Calculated properties

compound & space group & system & method & remark & result & experimental value \\
\hline
MoVSe$_3$Te & P3m1, no. 156 & - & r2SCAN+rVV10 & - & maximum local spin moment 1.176 μB & - \\
Ga$_2$Fr$_2$Sb$_2$O & C2/m, no. 12 & - & HSE06 & - & calculated smallest valence-to-conduction band gap at the same k-point 0.993 eV & - \\
intermetallic CoNi$_3$In$_4$ & Im$\bar{3}$m, no. 229 & - & HSE12 & - & density of electronic states g(E) within roughly 0.2 eV on either side of the Fermi level 0.197 states/eV per atom; spin polarisation in the vicinity of the Fermi level 8.00 %; maximum local spin moment 1.898 μB & - \\
SrMn$_2$F$_6$ (strontium manganese fluoride) & P$\bar{3}$1m, no. 162 & - & r2SCAN & - & heat of formation -3.3 eV per atom & - \\
Ti$_6$Sc$_2$O (titanium scandium oxide) & P$\bar{3}$m1, no. 164 & - & MACE-MPA-0 (machine-learned potential) & - & frequency of the lowest Γ-point optical mode (negative values denote imaginary frequencies) 112.1 cm-1 & - \\
BaPdH$_2$ (barium palladium hydride) & R$\bar{3}$m, no. 166 & - & PET-OMat-S (machine-learned potential) & - & frequency of the lowest Γ-point optical mode (negative values denote imaginary frequencies) 70.02 cm-1 & - \\
iron(III) tantalate & I$\bar{4}$m2, no. 119 & -3.6% biaxial strain in the (001) plane, other dimensions held & PBEsol & - & maximum zone-centre vibrational frequency of the computational cell 1048 cm-1; energy relative to the unstrained structure 52.05 meV per atom; average in-plane normal stress (+ tensile, − compressive) -20.50 GPa & - \\
SrPbWO$_6$ (strontium lead tungsten oxide) & P312, no. 149 & - & r2SCAN+rVV10 & - & heat of formation -2.1 eV per atom & - \\
Ga$_3$In$_2$NAs$_4$ & R3m, no. 160 & +1% biaxial strain in the (0001) plane & PET-OMat-S (machine-learned potential) & - & average volume per atom 24 A^3/atom & - \\
CaRh$_3$GaGe (calcium rhodium gallium germanide) & P$\bar{6}$m2, no. 187 & - & HSE06 & - & average volume per atom 17 A^3/atom & - \\
ordered YOBr$_{0.5}$I$_{0.5}$ & P4mm, no. 99 & +4.5% shear strain between [110] and [001] & rVV10 & - & frequency of the lowest Γ-point optical mode (negative values denote imaginary frequencies) 60.61 cm-1 & - \\
Ti$_2$Ni$_2$Si (titanium nickel silicide) & Immm, no. 71 & - & r2SCAN & - & ρ 5.976 g/cc; nearest-neighbor distance averaged over all atoms 2.374 Å; unit-cell edge length a 3.764 Å; cell parameter along the b axis 4.773 Å; unit-cell parameter c 7.461 Å; mean bond length between the Ti site and its 15 nearest neighbours 2.849 Å & - \\
CoSn2 & I4/mcm & +3% uniaxial strain along [110] & HSE06 & - & frequency of the lowest Γ-point optical mode (negative values denote imaginary frequencies) 96.51 cm-1 & - \\
K2YO6Br & Fm-3m & on the lattice of K2YO6I & DD-r2SCANH+SOC & - & calculated smallest valence-to-conduction band gap at the same k-point 3.341 eV & - \\
CoPdSi (cobalt palladium silicide) & F$\bar{4}$3m, no. 216 & - & r2SCAN & - & compression modulus 192 GPa & - \\
ordered PbS$_{0.2}$Se$_{0.6}$Te$_{0.2}$ & R3m, no. 160 & - & SevenNet-l3i5 (machine-learned potential) & - & average volume per atom 30 A^3/atom & - \\
ZnMgRbBO$_3$Br$_2$ & R3, no. 146 & on the lattice of KMgZnBO3Br2 & r2SCAN & - & calculated energy gap 4.9 eV & - \\
luzonite-type In$_{0.75}$Ga$_{0.25}$As & P$\bar{4}$3m, no. 215 & - & HSE06 & - & calculated smallest valence-to-conduction band gap at the same k-point 0.501 eV & In0.75Ga0.25As (alloy, F-43m): band gap = 0.57 eV (13 K, photoluminescence) \\
ordered InP$_{0.25}$As$_{0.75}$ & Pmm2, no. 25 & - & r2SCAN & - & calculated energy gap 0.3 eV & - \\
CsTl$_2$I$_3$ (cesium thallium iodide) & P$\bar{3}$m1, no. 164 & - & TM & - & average electron effective mass 0.41 m_e & - \\
intermetallic SrSn$_2$ & I4$_1$/amd, no. 141 & - & HSEsol & - & density of electronic states g(E) within roughly 0.2 eV on either side of the Fermi level 0.375 states/eV per atom & - \\
Sr5In & R32 & - & MACE-MPA-0 (machine-learned potential) & without LO-TO splitting & highest-frequency Γ mode without LO–TO splitting 123 cm-1 & - \\
TiWMo₂Si₈ & Pmmm & - & HSEsol & - & average volume per atom 13 A^3/atom & - \\
Hg2SiSe2S2 & P1 & - & PBEsol & - & transverse acoustic velocity v$_T$ in polycrystalline form 1.717 km/s; Debye temperature derived from elastic moduli 197.2 K & - \\
Ca$_3$Nb$_2$O$_8$ (calcium niobium oxide) & C2/m, no. 12 & - & PBEsol & - & average volume per atom 14 A^3/atom & - \\
Ga$_3$PAsSb & C222$_1$, no. 20 & - & PBEsol & - & average volume per atom 23 A^3/atom & - \\
YSc$_2$InN$_4$ (yttrium scandium indium nitride) & R3m, no. 160 & - & TM & - & average volume per atom 13 A^3/atom & - \\
intermetallic LaZn & Pm$\bar{3}$m, no. 221 & - & PBEsol & - & density of electronic states g(E) within roughly 0.2 eV on either side of the Fermi level 1.013 states/eV per atom; mean Fermi velocity ⟨v$_F$⟩ 4.253 10⁵ m/s; Voigt–Reuss–Hill shear modulus 26.86 GPa; modulus of elasticity (Hill average) 68.99 GPa; second-order elastic constant C$_{11}$ 73.63 GPa; second-order elastic constant C$_{12}$ 43.11 GPa & - \\
ScKF$_4$ (scandium potassium fluoride) & P4/mmm, no. 123 & - & SevenNet-0 (machine-learned potential) & - & heat of formation -3.5 eV per atom & - \\
Ti$_5$HfC$_3$N$_3$ & P4mm, no. 99 & - & LDA & - & density of electronic states g(E) within roughly 0.4 eV on either side of the Fermi level 0.314 states/eV per atom & - \\
lithium hexahydridoplatinate(IV) & Fm$\bar{3}$m, no. 225 & +3.6% biaxial strain in the (001) plane & LDA & - & energy relative to the unstrained structure 4.127 meV per atom; average in-plane normal stress (+ tensile, − compressive) 2.432 GPa & - \\
chalcopyrite copper gallium telluride & - & +1.5% uniaxial strain along [001], other dimensions held & HSE06 & - & nearest-neighbor distance averaged over all atoms 2.621 Å; shortest center-to-vertex distance in the Te coordination polyhedron 2.609 Å; first-shell Te bond distance (max.) 2.654 Å & - \\